formula	symmetry	system	theory	calculated band gap E_g [eV]	experiment
zinc(II) oxide	-	(110)-oriented slab, ≈10-Å-thick layer	PBE	1.14	-
Ga3PAsSb	P3m1	-	PBEsol	0.00	-
rock-salt tin monoarsenide	-	-	RPBE+D3	0.00	-
boron nitride	P-6m2	freestanding sheet, 5-layer	r2SCAN+rVV10	4.90	BN (P-6m2): optical gap 5.83 eV (film, 1 layer, UV-vis absorption)
Ga5N2P2As	R3m	(11-20) facet, thickness t = 3.6 Å	LDA	2.12	-
CdTe	-	(110) film, about 12 Å thick	HSE06@PBE	1.87	-
ZrTaCN	R3m	(11-20) surface, 6.4 Å film	MS2	0.00	-
ordered Mg0.25Zn0.75O	R3m	-	PBE+D3(BJ)	1.05	Mg0.25Zn0.75O (alloy, P63mc): band gap 3.83 eV (film, optical absorption)
CdZnAlGa3O8	Cm	-	HSE06@PBE	2.76	-
matlockite (PbFCl)	P4/nmm	(100) surface, 10.2 Å film	revPBE	3.67	bulk PbFCl (P4/nmm): optical gap 4.59 eV (single crystal, transmission edge)
Pd3K2Te4	Fddd	-	WC	0.32	-
2H-WSSe	P63mc	-	HSE06	1.30	WSSe (P3m1): optical gap 1.89 eV (film, 1 layer, 4 K, reflectance contrast and photoluminescence)
CaZrNP	R3m	(11-20) surface, 7.1 Å film	PBE	0.82	-
ordered Hg0.5Zn0.5Se	P3m1	(11-20) facet, thickness t = 8.3 Å	LDA	1.14	-
lutetium(III) oxide	-	(0001)-oriented slab, thickness ~12 Å, S replacing the outermost O atoms	HSE06	3.31	-
AlBN2	Cm	-	PBE	2.31	-